PBE predicts that a neutral vacancy on the Ga sublattice in Ga<sub>4</sub>Sb<sub>3</sub>P in P-43m (32-atom simulation cell, with respect to the elemental phases) has an energy of formation of 2.10 eV.
PBE gives Y-site Bi (site 1 of 2) in LaY<sub>2</sub>AlO<sub>6</sub> in R3 (site fraction 1/6) (remark: doubtful: it includes the strain energy of another functional's geometry) a substitution energy of 6.64 eV.
PBEsol predicts that spinel-type Fe<sub>2</sub>AlO<sub>4</sub> (remark: doubtful) has an average DOS within approximately ±0.4 eV of the Fermi level of 0.456 states/eV per atom and a spin polarisation in the vicinity of the Fermi level of -65.02 %.
r2SCAN predicts that a neutral H interstitial in Ti5SiN8 in I-4 (28-atom cell, from the pure elements) has an energy of formation of 0.30 eV.
PBEsol predicts that NiSi in Pmmn has an enthalpy of formation of -0.54 eV atom⁻¹. In experiments on NiSi (Pnma), the formation enthalpy is -86.3 kJ/mol.
r2SCAN gives PbSn<sub>4</sub>Se<sub>5</sub>(100) surface in I4/mmm (thickness t = 4.3 Å) a conduction band minimum below the vacuum level of 3.52 eV.
PBE gives the (010) surface of SnGeN2 in Ima2 (11.7 Å film) a calculated VBM–CBM gap of 0.61 eV.
PBE+D3(BJ) gives a neutral Se antisite on the S site (site 2 of 7) in NbW<sub>3</sub>S<sub>7</sub>Se in P3m1 (36-atom simulation cell) a mean outward relaxation of the nearest neighbours around the defect of 0.038 angstrom and a greatest distance moved by any host atom of 0.043 angstrom.